| crystal | symmetry | method | V/N [Å^3/atom] | experimental value |
|---|---|---|---|---|
| Pb5SnTe6 | C2/m | GGA-PBEsol | 33.1 | - |
| monoclinic Sc<sub>3</sub>Y<sub>5</sub>As<sub>4</sub>P<sub>4</sub> | C2/m | GGA-PBEsol | 21.4 | - |
| monoclinic TiSe<sub>2</sub>O<sub>6</sub> | P2<sub>1</sub>/c | GGA-PBEsol | 14.1 | volume = 13.75 Å³/atom (diffraction) |
| hexagonal WC | - | GGA-PBEsol | 10.3 | volume = 10.32 Å³/atom (diffraction) |
| triclinic SnPdNi<sub>4</sub> | P-1 | r²SCAN | 12.7 | - |
| tetragonal AlTiLaGe<sub>2</sub> | I-4m2 | r²SCAN | 20.3 | - |
| monoclinic Pd<sub>5</sub>CoFe<sub>4</sub>Ni<sub>4</sub> | Pm | SevenNet-l3i5 (machine-learned potential) | 12.8 | - |
| tetragonal Au<sub>2</sub>AsPO<sub>8</sub> | P-4 | vdW-DF | 13.9 | - |
| CdHg₆SeTeS₅ | Cm | GGA-PBEsol | 26.9 | - |
| monoclinic ZnCd<sub>3</sub>Te<sub>2</sub>Se<sub>2</sub> | C2 | Stillinger-Weber (force field) | 29.3 | - |
| monoclinic SrCO<sub>3</sub> | P2<sub>1</sub>/m | HSE | 13.6 | SrCO3 (Pnma): volume = 12.76 Å³/atom (diffraction) |
| tetragonal GaRu<sub>2</sub>V | P4<sub>2</sub>/mmc | r²SCAN | 13.4 | - |
| tetragonal BiIn | I4/m | GGA-PBEsol | 29.4 | BiIn (P4/nmm): volume = 29.88 Å³/atom (diffraction) |
| monoclinic Ga<sub>2</sub>Zn<sub>3</sub>La<sub>2</sub> | C2/m | SevenNet-0 (machine-learned potential) | 21.8 | - |
| triclinic Al<sub>2</sub>Ga<sub>2</sub>Te<sub>5</sub>Se | P1 | HSE | 30.9 | - |
| trigonal Ta<sub>2</sub>FeBa<sub>3</sub>O<sub>9</sub> | P-3m1 | GGA-PBEsol | 13.4 | - |
| triclinic SrAs<sub>2</sub>SeS<sub>3</sub> | P1 | HSE | 28.1 | - |
| tetragonal PdTa<sub>2</sub> | P4/nmm | r2SCAN+D3(BJ)-ATM | 16.8 | - |
| orthorhombic In<sub>2</sub>NiLu | Cmcm | MACE-MPA-0 (machine-learned potential) | 20.1 | - |
| hexagonal In<sub>3</sub>Ti<sub>3</sub>Sc | P6<sub>3</sub>/m | r²SCAN | 19.9 | - |
| monoclinic SnTiS<sub>4</sub> | C2/m | r2SCAN+D3(BJ) | 21.3 | - |
| monoclinic In<sub>3</sub>AuCo<sub>2</sub>Ni<sub>4</sub> | Pm | r²SCAN | 15.6 | - |
| orthorhombic MnTi<sub>3</sub>La<sub>2</sub>B<sub>4</sub> | C222 | MACE-MPA-0 (machine-learned potential) | 15.7 | - |
| orthorhombic IrRe<sub>3</sub>Ta<sub>4</sub> | Pmmm | GGA-PBEsol | 15.9 | - |